DFT results

DFT (LDA) gives MnFe2PdNi8 (Pmmm) an E_f of 0.0 eV per atom. DFT-PBE gives a two-dimensional (2D) nanosheet of Bi2Sb4Te9 (in-plane strain: -1%, biaxial) a harmonic average of the effective mass of holes over crystal directions of 0.513 mₑ, an energy relative to the unstrained structure of 1.496 meV per atom and an average in-plane stress σ2D (+ tensile, − compressive) of -0.737 N/m. r²SCAN+rVV10 predicts that PtN6H12O4 (C2/m) (remark: doubtful: the cells may be in different spin or electronic states, so their differences needn't come from the stated change) has a volumetric mass density of 3.683 g/cc, a mean NN distance of 1.151 Å, a lattice parameter along the a axis of 9.740 Å, a lattice constant b of 6.540 Å, a c-axis lattice parameter of 5.552 Å and a β (conventional cell) of 115.1 deg. DFT-PBE gives Ti3InN4 (Pm-3m) (remark: doubtful) an elastic stiffness c11 of 425.6 GPa. DFT (LDA) predicts that VMoS2Se2 (P-6m2) has a N(E) within ~0.2 eV of EF of 0.492 states/eV per atom, a spin polarisation near the Fermi level of -2.99 % and a largest local magnetic moment (spin contribution) of 0.295 Bohr magnetons. DFT (r2SCAN) gives monoclinic ordered Ga0.875Al0.125N (Cm) a mean distance d_avg of the 4 nearest atoms from the Ga site of 1.947 Å. DFT-PBEsol predicts that h-magnesium oxide (P63/mmc) has a minimum optical phonon frequency ω_min at the Γ point (imaginary modes negative) of 290.5 cm-1 and a mean clamped-ion dielectric constant of 2.997. As measured, MgO (Fm-3m) has an electronic permittivity of 2.95 (square of refractive index). SevenNet-0 (machine-learned potential) gives rhombohedral AgBiO2 (R-3m) (remark: without LO-TO splitting) a maximum zone-center phonon frequency (no LO-TO splitting) of 392 cm-1. DFT (r2SCAN) gives tetragonal Ti2CN (P4/mmm) a minimum optical phonon frequency ω_min at the Γ point (imaginary modes negative) of 292.6 cm-1. GW (G0W0 from PBEsol) predicts that rhombohedral ordered Mg0.5Zn0.5GeO3 (R3) has a theoretical minimum direct band gap of 5.552 eV. PBE+D3(BJ) gives PtS2 (P-3m1) (-1.6% biaxial strain in the (0001) plane) (remark: without LO-TO splitting) a maximum zone-center phonon frequency (no LO-TO splitting) of 338 cm-1. Measurements on PtS2 (P-3m1) find a highest zone-centre phonon of 343 cm⁻¹ (film, Raman). PET-OMat-S (machine-learned potential) gives AuCrS2 (P-3m1) (remark: without LO-TO splitting) a maximum zone-center phonon frequency (no LO-TO splitting) of 266 cm-1. rev-vdW-DF2 predicts that monoclinic WCrO6 (P21/m) has an E_f of -1.9 eV per atom. DFT-PBEsol predicts that tetragonal CuGaTe2 (copper gallium telluride) (P4/mmm) has a B0 of 71 GPa. Measurements on CuGaTe2 (chalcopyrite, I-42d) find a bulk modulus of 44 GPa. MACE-MPA-0 (machine-learned potential) gives orthorhombic Mn2ZnS3 (Immm) (+4.5% strain applied along the [001] axis) (remark: not the ground state) an energy relative to the unstrained structure of 8.188 meV per atom and a uniaxial stress (tension positive) of 3.332 GPa. SevenNet-0+D3(BJ) (machine-learned potential) predicts that chalcopyrite magnesium silicon nitride has a mean atomic volume of 11 Å³ per atom. DFT-PBE gives PdCuNiSn (Pmm2) a N(E) within ~0.2 eV of EF of 0.496 states/eV per atom. DFT-PBEsol predicts that AgCuAl (P3m1) has a N(E) within ~0.2 eV of EF of 0.306 states/eV per atom, an average vF of 9.171 10⁵ m/s, a Hill shear modulus of 39.35 GPa, an aggregate Young's modulus Y (VRH) of 106.5 GPa, an elastic stiffness c11 of 176.5 GPa and an elastic stiffness c12 of 99.52 GPa. PBE+U gives orthorhombic TiO2 (titanium dioxide) (Pca21) (same cell size and shape as HfO2) a theoretical band gap of 2.3 eV. Measurements on unstrained TiO2 (phase not stated) find a band gap of 3.0 eV (bulk). DFT-PBE predicts that orthorhombic NiAl7 (Cmmm) (-2% strain applied along the [100] axis) has a longest Al–neighbour distance in the first coordination sphere of 3.185 Å and an average transverse strain of 0.832 %. WC predicts that hexagonal CoFe (P-6m2) (-1.5% (0001) biaxial strain, out-of-plane dimension fixed) has a N(E) within ~0.2 eV of EF of 1.724 states/eV per atom, an average vF of 2.179 10⁵ m/s, a spin polarisation near the Fermi level of -22.00 % and a largest local magnetic moment (spin contribution) of 2.020 Bohr magnetons. Experimentally, unstrained CoFe (Pm-3m) has an ordered moment of 2.9 μB (for Fe, ordered alloy, neutron diffraction and magnetometer). MACE-MPA-0 (machine-learned potential) predicts that monoclinic ordered Ge0.5Si2.5N4 (Pm) (+2.4% (010) biaxial strain, out-of-plane dimension fixed) has an energy relative to the unstrained structure of 20.41 meV per atom and a half-trace of the in-plane stress tensor (compression negative) of 11.82 GPa. r²SCAN+rVV10 gives rhombohedral GeBi2S2Te2 (R3m) a harmonic average of the effective mass of holes over crystal directions of 1.406 mₑ. MACE-MPA-0 (machine-learned potential) gives TaSbSe5 (Cmcm) (remark: without LO-TO splitting) a maximum zone-center phonon frequency (no LO-TO splitting) of 262 cm-1.